Calculated properties

r2SCANh run on Mn3Sm2Sb4S12 (C2/m, #12) (remark: 4f levels left out) finished: calculated bandgap energy = 1.78 eV; vs measured: optical gap 1.5 eV
optB86b-vdW run on layered CoLiO2 finished: B0 = 155 GPa; vs measured: bulk modulus 141 GPa (layered rhombohedral (O3), powder, 300 K, high-pressure synchrotron XRD)
r2SCAN+U run on rock-salt VO (Fm-3m) finished: compressional wave velocity vp = 7.59 km s⁻¹, transverse speed of sound = 4.35 km s⁻¹, Debye temperature = 648 K; vs measured: Debye temperature 614 K
DFT (PBEsol) run on EuKPSe4 (P21/m, #11) finished: atomic volume = 28.1 Å3/atom; vs measured: volume 29.30 Å³/atom (173 K, diffraction)
DFT-LDA run on Os2RbO6 (Fd-3m, #227) finished: E_form = -1.53 eV per atom
r2SCAN+D4 run on high-temperature monoclinic MoBi2O6 finished: E_form = -1.78 eV per atom
DFT (PBE) run on B20 FeGe finished: net spin moment = 0.53 Bohr magnetons per atom; vs measured: saturation moment per atom 0.5 μB (cubic B20)
HSEsol run on Co3Sn2S2 (R-3m) finished: atomic volume = 15.6 Å3/atom; vs measured: volume 15.54 Å³/atom (diffraction)
vdW-DF3-opt2 run on ZrSeS (P3m1, #156) finished: calculated smallest direct gap = 1.19 eV
HSE06 hybrid DFT run on KCl finished: shear modulus (isotropic average) = 9.75 GPa, E (polycrystalline average) = 24.6 GPa, Poisson's ratio (polycrystalline average) = 0.263, C11 = 39.0 GPa, C12 = 6.4 GPa, C13 = 6.4 GPa; vs measured: shear modulus 9.4 GPa (295 K, Voigt-Reuss-Hill average of measured elastic constants), Young's modulus 24 GPa (single crystal, 298 K, forged), Poisson's ratio 0.27 (sylvite, isotropic polycrystal average), C11 39.8 GPa (rock-salt, single crystal, 293 K), C12 7.12 GPa (300 K)
r2SCAN-L run on NaCl-type NaI finished: calculated bandgap energy = 4.31 eV; vs measured: band gap 5.9 eV (rock salt, mostly low-temperature values)
BLYP run on Tl2SeO4 (Pnma, #62) (remark: it relaxed far from the starting structure) finished: atomic volume = 23.1 Å3/atom; vs measured: volume 18.91 Å³/atom (diffraction)
r2SCAN meta-GGA run on tetragonal Pb2CsBr5 (I4/mcm, #140) finished: atomic volume = 35.4 Å3/atom
r2SCAN meta-GGA run on Be4B (P4/nmm, #129) finished: B0 = 140 GPa; vs measured: bulk modulus 123 GPa (298 K, adiabatic)
BEEF-vdW run on half-Heusler SnNiTi finished: compressional wave velocity vp = 5.41 km s⁻¹, transverse speed of sound = 3.04 km s⁻¹, Debye temperature = 386 K; vs measured: Debye temperature 417 K (calorimetric, low-temperature specific heat)
HSE06+D3 run on pyrite-type PtAs2 finished: B0 = 180 GPa; vs measured: bulk modulus 224 GPa (cubic pyrite, powder, synchrotron X-ray diffraction in diamond anvil cell)
DFT (PBE) run on alpha-MnS finished: E_form = -0.53 eV per atom; vs measured: formation enthalpy -51.2 kcal/mol (α, 298 K)
HSE06 hybrid DFT run on monoclinic NiP2 (C2/c), on the r2SCAN structure finished: calculated bandgap energy = 1.09 eV; vs measured: optical gap 0.73 eV (298 K)
AM05 run on rock-salt CsH (Fm-3m, #225) finished: shear modulus (isotropic average) = 6.89 GPa, E (polycrystalline average) = 16.3 GPa, Poisson's ratio (polycrystalline average) = 0.183, C11 = 20.4 GPa, C12 = 2.7 GPa, C13 = 2.7 GPa
BLYP run on NaSb (P21/c) finished: E_form = -0.39 eV per atom; vs measured: formation enthalpy -66.11 kJ/mol (selected value of Hultgren et al.)
evGW0 run on Pb2RbBr5 (I4/mcm, #140), r2SCAN+rVV10 optimized structure finished: calculated bandgap energy = 4.88 eV; vs measured: optical gap 3.42 eV (polarized optical absorption edge)
HSE06 hybrid DFT run on half-Heusler PdErSb finished: lattice constant a = 6.512 angstrom; vs measured: a = 6.472 Å (single crystal, single-crystal X-ray diffraction)
DFT-LDA run on tetragonal KO2 (I4/mmm) finished: lattice constant a = 3.733 angstrom, cell length c = 6.398 angstrom; vs measured: a = 4.033, c = 6.699 Å (diffraction)
optB86b-vdW run on pyrite-type RuO2 finished: lattice constant a = 4.849 angstrom; vs measured: a = 4.859 Å (time-of-flight neutron powder diffraction)
vdW-DF-cx run on orthorhombic BaI2 (Pnma) finished: E_form = -1.87 eV per atom; vs measured: formation enthalpy -602 kJ/mol (298 K)
CAM-B3LYP run on tetragonal AuCsCl3 perovskite, r2SCAN+rVV10 optimized structure finished: calculated bandgap energy = 3.26 eV
DFT (PBE) run on MnBr2 (P-3m1, #164) finished: lattice constant a = 3.875 angstrom, cell length c = 7.242 angstrom; vs measured: a = 3.869 Å (CdI2 type)
HSE06, corrected for spin-orbit coupling run on demicheleite-(I) (BiSI) (Pnma, #62) (remark: it relaxed far from the starting structure) finished: calculated bandgap energy = 1.62 eV; vs measured: optical gap 1.64 eV (optical absorption)
vdW-DF-cx run on SnMn3 (P63/mmc, #194) finished: compressional wave velocity vp = 4.92 km s⁻¹, transverse speed of sound = 2.60 km s⁻¹, Debye temperature = 356 K
r2SCAN meta-GGA run on Ru2MnGe (Fm-3m) finished: atomic volume = 13.3 Å3/atom
vdW-DF3-opt2 run on fluorite CdF2 (Fm-3m, #225) (remark: without LO-TO splitting) finished: highest optical phonon frequency at Γ = 303 cm⁻¹; vs measured: highest zone-centre phonon 315 cm⁻¹ (300 K, Raman scattering)
rev-vdW-DF2 run on B20 MnSi finished: net spin moment = 0.47 Bohr magnetons per atom; vs measured: saturation moment per atom 0.2 μB (below Curie temperature)